Calculated properties

Q: What does DFT-PBEsol give for Co on the Ru site in TiNbRu$_2$ (P4/mmm, #123) (1 in 16)?
A: The lattice constant a is 4.369 angstrom, the unit-cell parameter c is 3.093 angstrom, the ⟨d$_{NN}$⟩ (dopant site, 8-fold coordination) is 2.639 angstrom and the change in cell volume per atom is -0.460 %.

Task: estimate the DFT-PBEsol result for Ge substituting for As in InAlAsSb (Pmm2) (12.5% Ge).
Answer: lattice constant a 4.284 angstrom, lattice constant b 4.337 angstrom, unit-cell parameter c 6.137 angstrom, ⟨d$_{NN}$⟩ (dopant site, 4-fold coordination) 2.548 angstrom and change in cell volume per atom 0.034 %

Task: estimate the DFT-r2SCAN result for SnSi$_5$N$_8$ (Pm, #6).
Answer: lattice constant a 7.716 angstrom, lattice constant b 2.985 angstrom, unit-cell parameter c 7.855 angstrom and conventional unit cell angle β 119.0 deg

Task: estimate the DFT-PBEsol result for Na₂H₆SeSO₁₀ (P1).
Answer: lattice constant a 5.541 angstrom, lattice constant b 5.564 angstrom and unit-cell parameter c 8.043 angstrom

Task: estimate the DFT-PBEsol result for Mg$_2$PtAg (P4/mmm, #123).
Answer: lattice constant a 3.057 angstrom and unit-cell parameter c 7.080 angstrom

Q: What does DFT-PBEsol give for Cd$_3$SeTe$_2$ (I$\bar{4}$m2, #119)?
A: The lattice constant a is 4.517 angstrom and the unit-cell parameter c is 18.96 angstrom.

Q: What does DFT (LDA) give for In on the Si site (site 2 of 2) in Ge$_3$Si$_3$N$_8$ (C2, #5) (1 in 6)?
A: The lattice constant a is 9.419 angstrom, the lattice constant b is 6.787 angstrom, the unit-cell parameter c is 6.581 angstrom, the ⟨d$_{NN}$⟩ (dopant site, 4-fold coordination) is 2.073 angstrom and the change in cell volume per atom is 4.374 %.

Task: estimate the PBE+D3(BJ) result for SnPtS$_4$ (C2/m, #12).
Answer: lattice constant a 12.91 angstrom, lattice constant b 3.607 angstrom, unit-cell parameter c 12.45 angstrom, density 5.869 g cm⁻³, mean nearest-neighbour distance 2.446 angstrom and conventional unit cell angle β 120.4 deg

Task: estimate the DFT-PBE result for CoWP (Pnma, #62).
Answer: lattice constant a 5.783 angstrom, lattice constant b 3.751 angstrom, unit-cell parameter c 6.746 angstrom, density 12.43 g cm⁻³, mean nearest-neighbour distance 2.251 angstrom and shortest interatomic distance 2.184 angstrom

Task: estimate the DFT-PBEsol result for Sc$_2$ZnAl (Fm$\bar{3}$m, #225).
Answer: lattice constant a 6.659 angstrom, density 4.101 g cm⁻³, mean nearest-neighbour distance 2.883 angstrom and shortest interatomic distance 2.883 angstrom

Task: estimate the DFT-r2SCAN result for Ga on the Al site in Nb$_2$CAl (R$\bar{3}$m, #166) (14.3% Ga).
Answer: lattice constant a 3.120 angstrom, unit-cell parameter c 21.04 angstrom, ⟨d$_{NN}$⟩ (dopant site, 12-fold coordination) 3.048 angstrom and change in cell volume per atom -0.122 %

Task: estimate the DFT-PBE result for Ni substituting for Pt (next to 8 Fe, 2 Pd and 2 Pt) in Fe4Pt3Pd (Cmmm) (16.7% Ni).
Answer: lattice constant a 5.401 angstrom, lattice constant b 10.78 angstrom, unit-cell parameter c 3.752 angstrom, ⟨d$_{NN}$⟩ (dopant site, 12-fold coordination) 2.646 angstrom and change in cell volume per atom -2.150 %

Task: estimate the DFT-PBEsol result for Zn2SiO4 (I-42d).
Answer: lattice constant a 7.033 angstrom and unit-cell parameter c 6.437 angstrom
Experiment gives Zn2SiO4 (I-42d) a = 7.007, c = 6.464 Å (diffraction structure refinement).

Q: What does DFT-r2SCAN give for YSc$_4$N$_5$ (C2/m, #12)?
A: The lattice constant a is 10.77 angstrom, the lattice constant b is 3.247 angstrom and the unit-cell parameter c is 7.967 angstrom.

Task: estimate the DFT-r2SCAN result for β-Ga$_2$Se$_3$ (Cc, #9).
Answer: lattice constant a 6.724 angstrom, lattice constant b 11.82 angstrom, unit-cell parameter c 6.693 angstrom and conventional unit cell angle β 108.6 deg
When it is measured, a = 6.661, b = 11.652, c = 6.649 Å (X-ray powder diffraction, on the paper's own axes).

Task: estimate the DFT-PBE result for CuAu-ordered InAlAs$_2$.
Answer: lattice constant a 4.204 angstrom and unit-cell parameter c 5.945 angstrom